Computed values

B1 yttrium nitride, -0.8% biaxial strain in the (110) plane by HSE06 -> average volume per atom 14.3 Å^3/atom [measured: unstrained YN (Fm-3m): volume = 14.65 Å³/atom (diffraction)]
Ga5N2Sb3 in R3m by AM05 (remark: doubtful: it includes the strain energy of another functional's geometry) -> formation energy from the elements 0.14 eV per atom
ordered Ta0.2Nb0.8Mo in P4/mmm by PBEsol -> formation energy from the elements -0.13 eV per atom
Nb2Ti3S2Se8 in P3m1 by MVS -> average DOS within approximately ±0.4 eV of the Fermi level 0.407 states/eV per atom
ZrMo2S8 in C2/m by r²SCAN+rVV10 -> average DOS within approximately ±0.4 eV of the Fermi level 0.172 states/eV per atom
BaBiCuTe2Se in Cmc21 by PBEsol -> average volume per atom 29.5 Å^3/atom
Cu2RhAl3 in P4/mmm by PET-OMAD-S (machine-learned potential) -> bulk modulus B0 141 GPa
ZrV3 in P4/nmm by HISS+SOC (remark: doubtful: it relaxed to a cell whose proportions differ from the given one's by over 8%) -> average DOS within approximately ±0.2 eV of the Fermi level 0.951 states/eV per atom
Ni2Cu3 in Immm, +2% biaxial strain in the (100) plane by MEAM (force field) -> energy relative to the unstrained structure 8.116 meV per atom, average of the two in-plane principal stresses (tension taken as positive) 5.547 GPa
Ti8InC4 in I4/m by r2SCAN -> density ρ 5.063 g/cm^3, mean nearest-neighbour distance 2.166 Å, lattice parameter a 10.68 Å, c lattice constant 3.137 Å, average of the 10 shortest interatomic distances from the In site 3.058 Å
HfCu2Zn in P4/mmm, on the lattice of TiCu2Zn by BEEF-vdW (remark: doubtful: it relaxed to a cell whose proportions differ from the given one's by over 8%) -> average DOS within approximately ±0.2 eV of the Fermi level 0.580 states/eV per atom, mean Fermi speed 6.051 10⁵ m/s
HfTi2C2 in P3m1 by PBEsol -> formation energy from the elements -0.73 eV per atom
Y3Ni2AuAl3 in P-62m by SevenNet-0 (machine-learned potential) -> average volume per atom 19.2 Å^3/atom
C7H16F3NO3S in P-1, at 2 GPa by HSE06+D3 -> lattice parameter a 7.384 Å, b 8.208 Å, c lattice constant 8.497 Å, density ρ 1.622 g/cm^3, mean nearest-neighbour distance 1.159 Å, shortest S–X distance (X in the first shell) 1.427 Å [measured: C7H16F3NO3S (P-1): a = 7.907, b = 8.817, c = 8.921 Å (single crystal, 173 K, single-crystal X-ray diffraction, on the paper's own axes)]
GeC in P63/mmc by HSEsol -> computed VBM–CBM gap 0.99 eV
Co3Ga2Sn2 in R-3m by r2SCAN -> average volume per atom 14.7 Å^3/atom
Al2TeS in P4/mmm by PBEsol -> formation energy from the elements -0.29 eV per atom
triuranium octoxide (U3O8) in P-31m, +1.8% shear strain between [1-100] and [11-20] by HSE06 (remark: doubtful) -> computed VBM–CBM gap 0.60 eV [measured: U3O8 (Amm2): band gap = 1.89 eV (film, UV-vis spectroscopy)]
K3TeO3F3 in R3, +1.5% biaxial strain in the (0001) plane by HSE06 -> strain perpendicular to the (0001) plane -1.792 %
Sb3Cl14Br in I4/m, on the lattice of P3Cl14Br by HSE06 -> me* 0.35 m₀
Fe4CoNi3 in P4mm by PBEsol -> lattice parameter a 2.437 Å, c lattice constant 14.50 Å, density ρ 8.840 g/cm^3, mean nearest-neighbour distance 2.437 Å, shortest Co–X distance (X in the first shell) 2.437 Å, longest Co–X distance (X = first-shell neighbor) 2.508 Å
TaPt6Sn in P4/mmm by r2SCAN -> lattice parameter a 3.993 Å, c lattice constant 8.047 Å, density ρ 19.03 g/cm^3, mean nearest-neighbour distance 2.776 Å
TiPd2Cu4 in C2/m by r2SCAN -> density ρ 9.308 g/cm^3, mean nearest-neighbour distance 2.550 Å, lattice parameter a 8.729 Å, b 3.527 Å, c lattice constant 6.014 Å, interaxial angle β in the conventional cell 97.10 degrees
Ir5Co7 in P3m1 by TM (remark: not the ground state) -> magnetization M 1.11 Bohr magnetons per atom